Task: estimate the r2SCAN result for RuInSe4 (P21/c).
Answer: ρ 6.682 g cm⁻³, average nearest-neighbor distance 2.500 Å, length of lattice vector a 7.113 Å, lattice parameter b 6.206 Å, unit-cell edge length c 6.249 Å and β (conventional cell) 106.6 degrees

Task: estimate the PBEsol result for Cu₂BiMnSe₄ (I4̄2m) (using the Cu₂InMnSe₄ cell parameters).
Answer: density of states within about 0.2 eV of the Fermi energy 0.356 states/eV per atom, spin polarization ratio near the Fermi energy 85.47 % and highest spin magnetic moment among all atomic sites 3.552 μB

Q: What does WC give for Mg₄SeSTe₂ (Aem2)?
A: The directionally averaged hole effective mass (harmonic mean) is 0.711 m_0.

Q: What does rVV10 give for Ni₃Cu₆Sn₂Bi (P3m1) (remark: doubtful: it includes the strain energy of another functional's geometry)?
A: The E_f is 0.12 eV/atom.

Task: estimate the PET-OMat-S (machine-learned potential) result for MnS (P4₂/mnm) (using the CdS cell parameters).
Answer: bulk elastic modulus 33 GPa
In experiments on unstrained MnS (Fm-3m), the bulk modulus is 72 GPa.

Q: What does r2SCAN give for MnN (I4/mmm) (+1% (001) biaxial strain)?
A: The density of states within about 0.4 eV of the Fermi energy is 0.298 states/eV per atom, the highest spin magnetic moment among all atomic sites is 3.471 μB, the orbital magnetic moment of the most magnetic element is -0.005 μB, the total energy per atom referenced to zero strain is 2.455 meV atom⁻¹ and the ⟨σ∥⟩ (tension positive) is 4.196 GPa.
In the lab, unstrained MnN (θ, tetragonally distorted rocksalt, I4/mmm) shows an ordered moment of 3.3 μB (for Mn, 298 K, neutron powder diffraction).

Q: What does PET-MAD-S 1.6+D3(BJ) (machine-learned potential) give for laitakarite (Bi₄Se₃)?
A: The V/N is 30.8 Å³ per atom.
Measurements on it find a volume of 30.08 Å³/atom (diffraction).

Task: estimate the r2SCAN result for Au₂CuZn (P4/mmm) (remark: doubtful).
Answer: mean magnitude of the group velocity on the Fermi surface 12.17 10⁵ m/s